Calculated properties

* cesium oxide (CsO) (Immm, No. 71), at 1 GPa: DFT (PBE) volume 26 Å3/atom; vs observed: CsO (Immm) at ambient pressure: volume = 26.11 Å³/atom (diffraction)
* ZrAl intermetallic (P4/mmm, No. 123), ε_[001] = +1.6%, uniaxial: vdW-DF-C09 volume 19 Å3/atom
* GeVN2F2 (Pm, No. 6): PET-OMat-S (machine-learned potential) volume 12 Å3/atom
* Zr2PbSiO8 (I-4m2, No. 119), ε_[001] = +2.4%, uniaxial: PET-MAD-S 1.6 (machine-learned potential) volume 13 Å3/atom
* Nb4P2O (P-6m2, No. 187): MS2 volume 16 Å3/atom
* thortveitite-type Mg2As2O7 (C2/m), -1% biaxial strain in the (001) plane: DFT (PBE) volume 12 Å3/atom; vs observed: unstrained Mg2As2O7 (C2/m): volume = 11.77 Å³/atom (diffraction)
* FeMnLiNi intermetallic (Pmmm, No. 47): DFT (PBE) volume 12 Å3/atom
* tantalum tungsten nitride (TaWN2) (P3m1, No. 156), ε_[0001] = +2%, uniaxial: DFT-LDA volume 12 Å3/atom
* rock salt SiC (Fm-3m, No. 225): non-SCC DFTB (tight binding) volume 11 Å3/atom; vs observed: SiC (R3m): volume = 10.36 Å³/atom (diffraction)
* ordered GaP0.2As0.8 (R3m, No. 160): SevenNet-0+D3(BJ) (machine-learned potential) volume 22 Å3/atom
* Ta3Co8Al intermetallic (R3m, No. 160), at 5 GPa: EAM (force field) volume 13 Å3/atom
* rubidium carbide (RbC8) (P6/mmm, No. 191), (0001) biaxial strain, ε = -2%: DFT (PBE) volume 14 Å3/atom
* Zn2Hg2Se3Te (Pm, No. 6), ε_[100] = -1.2%, uniaxial: r2SCAN meta-GGA volume 27 Å3/atom
* Li2AgSn (F-43m): rev-vdW-DF2 volume 18 Å3/atom; vs observed: volume = 17.58 Å³/atom (diffraction)
* TiTaNbC3 (I4mm), -1% uniaxial strain along [110]: r2SCAN meta-GGA volume 11 Å3/atom
* indium aluminum phosphide (In5AlP6) (Pm, No. 6): DFT (PBE) volume 25 Å3/atom
* Y3Fe3Ga4Al4 intermetallic (Immm, No. 71): DFT (PBE) volume 18 Å3/atom
* MgZnAl4O8 (Cm): SevenNet-l3i5 (machine-learned potential) volume 10 Å3/atom
* macedonite (PbTiO3): DFT (PBEsol) volume 13 Å3/atom; vs observed: volume = 12.68 Å³/atom (298 K, diffraction)
* TiTaMo6 intermetallic (P4/mmm, No. 123): DFT (PBE) volume 16 Å3/atom
* GeSiN2O (Cm, No. 8): DFT (PBEsol) volume 13 Å3/atom
* cubic SrZrO3 (Pm-3m): r2SCAN meta-GGA volume 14 Å3/atom; vs observed: SrZrO3 (Pnma): volume = 13.79 Å³/atom (diffraction)
* ordered Ta0.4Nb0.6N (Cm, No. 8): PET-MAD-S 1.6 (machine-learned potential) volume 11 Å3/atom
* rhombohedral BaTiO3 (R3m, No. 160), (0001) biaxial strain, ε = -1.6%: DFT (PBE) volume 13 Å3/atom; vs observed: unstrained BaTiO3 (R3m): volume = 12.84 Å³/atom (diffraction)
* W3MoSi8 (C2/m), +1.5% biaxial strain in the (001) plane: DFT (PBEsol) volume 14 Å3/atom
* Fe2Co2Ni intermetallic (I4mm, No. 107): EAM (force field) volume 11 Å3/atom
* ordered Cd0.5Zn0.5Te (P63mc, No. 186): Stillinger-Weber (force field) volume 31 Å3/atom
* alpha-quartz SiO2 (P3121, No. 152): DFT (PBEsol) volume 13 Å3/atom; vs observed: volume = 12.58 Å³/atom (diffraction)
* AuSbS2 (P3m1, No. 156), at 2 GPa: MS2 volume 25 Å3/atom
* HfTiNbN3 (I4mm), +1.5% biaxial strain in the (110) plane: PET-OMat-S (machine-learned potential) volume 11 Å3/atom
* SnC (P63mc): PET-OMat-S (machine-learned potential) volume 16 Å3/atom
* LiBr (F-43m): PBE+D3 volume 24 Å3/atom; vs observed: LiBr (Fm-3m): volume = 20.81 Å³/atom (diffraction)